First-principles data

compound  symmetry  experiment  theory  atomic volume [Å^3/atom]
InNaTe2  I4/mcm, no. 140  volume 31.53 Å³/atom (diffraction)  optB86b-vdW  31
orthorhombic ZnSiN2  -  -  SCAN  10